When N2 (Pa-3) is measured, the optical gap is 8.5 eV (film, 6 K, VUV absorption). With DD-RSH-CAM, we obtain for nitrogen (C2/m) (at 1.5 GPa) a computed E_gap of 14.3 eV.

Calculations on MnNiZn₆ (Fm3̄m) with MS-B86bl (remark: not the ground state) yield a computed E_gap of 0.0 eV.

Calculations on Lu₄ZrSn₃O₁₄ (R3̄m) with DFT (PBEsol) yield a computed E_gap of 3.0 eV.

Calculations on Cd₃Mg₂STe₄ (Cm) with HSE12s yield a computed E_gap of 2.0 eV.

Calculations on Mg₂SnCdSe₄ (C2/m) (on the lattice of Mg2SnZnSe4) with GW (G₀W₀@r2SCAN) yield a computed E_gap of 0.9 eV.

With PBEsol+DMFT, we obtain for In₂PbFeCl₆ (R3̄) a computed E_gap of 2.2 eV.

With revPBE0, we obtain for C₈H₈N₂Se₂ (C2/c) (at 3 GPa) a computed E_gap of 2.2 eV.

With PBEsol+SOC, we obtain for RbMnP (P4/nmm) a computed E_gap of 0.0 eV.

Calculations on MgMnCoPt (P4̄2m) with DFT (r2SCAN) yield a computed E_gap of 0.0 eV.

With hybrid DFT (HSE06), we obtain for MnAu6Ag2 (C2/m) (+1.2% biaxial strain in the (100) plane) a computed E_gap of 0.0 eV.

Calculations on NaHF2 (R-3m) with LC-ωPBE yield a computed E_gap of 14.8 eV.

Calculations on PbHfSiO₅ (C2/c) (on the lattice of CaHfSiO5) with MS2 yield a computed E_gap of 3.4 eV.

Calculations on TaWMo₂S₈ (Cm) (-1.2% biaxial strain in the (100) plane) with rev-vdW-DF2 yield a computed E_gap of 0.0 eV.

Calculations on MoPt4 (I4/m) (+2.4% biaxial strain in the (001) plane) with PBEsol+DMFT yield a computed E_gap of 0.0 eV.

Measurements on Ba2BiNbO6 (double perovskite, R-3) find a band gap of 2.8 eV (film, 300 K, UV-vis-NIR absorption). Calculations on Ba2BiNbO6 (P-1) with hybrid DFT (HSE06) yield a computed E_gap of 3.0 eV.

Calculations on TeO2Cl2 (Fdd2) with HSE06+D3(BJ) yield a computed E_gap of 3.7 eV.